Calculated properties

r²SCAN+rVV10 run on Ta3VTe2 (P4mm), no spin finished: formation energy = -0.2 eV per atom
r²SCAN+rVV10 run on CsPSO6 (No. 4) finished: volume = 16 Å³ per atom
DFT-PBE run on SiBO3 (No. 167) finished: density = 3.18 g/cm³, energy above competing phases = 738 meV/atom, cohesive energy = 5.77 eV/atom, states at Fermi level = 0.39 per eV per atom
DFT-r2SCAN run on NaLi5B2N4 (Cmcm) finished: magnetic moment = 0.0 μB per atom
DFT-HSE06 run on NeSrTa2O6 (No. 123) finished: computed least direct gap = 4.20 eV, density = 7.60 g/cm³, energy above competing phases = 53 meV/atom
r²SCAN+U run on lanthanum iron vanadium oxide La2FeVO6 (No. 14) finished: largest atomic moment = 3.95 μB, magnetisation = 0.29 T, lead of parallel spins over the best other order = -59 meV per magnetic atom
DFT-r2SCAN run on intermetallic Ti8MoIr (No. 85) finished: volume = 16 Å³ per atom
DFT-HSE06 run on senarmontite (Sb2O3) finished: computed least direct gap = 4.50 eV, computed band gap with spin-orbit coupling = 4.22 eV; vs observed: band gap 4.2 eV (senarmontite); Sb2O3 (Pccn): optical gap 3.32 eV (taking the transition as direct, at an unstated temperature, by diffuse reflectance, on a powder)
DFT-HSE06 run on cesium lithium indium sulfide Cs2Li3InS4 (No. 122) finished: computed least direct gap = 3.78 eV
r²SCAN+rVV10 run on RbSiI3 (No. 160) finished: density = 4.14 g/cm³, energy above competing phases = 155 meV/atom, cohesive energy = 2.74 eV/atom
r²SCAN+U run on cadmium manganese oxide CdMn2O4 (No. 88) finished: largest atomic moment = 3.38 μB, magnetisation = 1.11 T, lead of parallel spins over the best other order = 3.8 meV per magnetic atom
r²SCAN+rVV10 run on magnesium beryllium carbide MgBeC (No. 194) finished: formation energy = 0.0 eV per atom
r²SCAN+rVV10 run on lithium bismuth iodide Li5BiI2 (No. 160) finished: volume = 27 Å³ per atom
DFT-r2SCAN run on intermetallic YPtSn (No. 189) finished: shear modulus = 60 GPa, Young's modulus = 153 GPa
DFT-HSE06 run on sodium silver chloride Na4Ag3Cl7 (No. 139) finished: computed least direct gap = 4.51 eV
DFT-r2SCAN run on EuRbP2O7 (No. 160) (remark: the magnetic order is undecided) finished: magnetic moment = 0.5 μB per atom
DFT-r2SCAN run on neodymium zinc arsenide NdZn3As3 (No. 194) finished: density = 6.09 g/cm³, energy above competing phases = -14 meV/atom
self-consistent phonons (a learned potential corrected by PBEsol, on DFT's structure as the potential relaxed it when warm) run on lithium lutetium oxide LiLuO2 (No. 141), temperature: 300 finished: lowest static frequency in the superlattice at 300 K by SCPH in a potential corrected to PBEsol = 47 cm⁻¹, static frequency of the softest mode that doubles the cell at 300 K by SCPH in a potential corrected to PBEsol = 66 cm⁻¹, static frequency of the lowest optical mode at Γ at 300 K by SCPH in a potential corrected to PBEsol = 119 cm⁻¹, anharmonicity σ at 300 K by SCPH in a potential corrected to PBEsol = 0.26, volume at 300 K by SCPH in a potential corrected to PBEsol = 11.82 Å³ per atom, vibrational free energy at 300 K by SCPH in a potential corrected to PBEsol = 23.4 meV per atom
DFT-HSE06 run on SnPSeS2 (No. 7) finished: computed least direct gap = 2.49 eV
DFT-r2SCAN run on potassium copper niobium selenide KCu2NbSe4 (No. 40) finished: density = 4.55 g/cm³, energy above competing phases = -2 meV/atom, cohesive energy = 4.02 eV/atom
DFT-PBE run on bismuth vanadium oxide BiVO4 (No. 9) finished: formation energy = -1.9 eV per atom
DFT-PBEsol run on AcBC2N2 (P-1) finished: magnetic moment = 0.0 μB per atom
r²SCAN+rVV10 run on RbPt4Sb2 (Cmcm) finished: formation energy = -0.4 eV per atom
r²SCAN+rVV10 run on potassium palladium iodide K2PdI6 (No. 87) finished: computed band gap = 0.5 eV
DFT-PBE run on magnesium nickel silicide Mg2NiSi (No. 194) finished: volume = 17 Å³ per atom
DFT-r2SCAN run on Pd3Se2S4 (No. 2) finished: density = 4.95 g/cm³, energy above competing phases = 20 meV/atom, cohesive energy = 3.56 eV/atom
DFT-r2SCAN run on tungsten cobalt nickel silicide W2CoNiSi2 (No. 63), without spin polarization finished: bulk modulus = 297 GPa
r²SCAN+rVV10 run on mercury technetium oxide Hg3TcO6 (No. 2) finished: density = 7.61 g/cm³, cohesive energy = 3.50 eV/atom
DFT-PBEsol run on intermetallic Ho5In3 (No. 65) finished: density = 9.34 g/cm³, states at Fermi level = 1.16 per eV per atom
DFT-r2SCAN run on lithium gold oxide Li2AuO2 (No. 12) finished: density = 7.09 g/cm³, energy above competing phases = 61 meV/atom, cohesive energy = 3.79 eV/atom
DFT-r2SCAN run on cesium platinum oxide Cs2PtO2 (No. 71), without spin polarization finished: volume = 21 Å³ per atom
DFT-r2SCAN run on indium tungsten oxide In2WO6 (No. 18) finished: formation energy = -2.0 eV per atom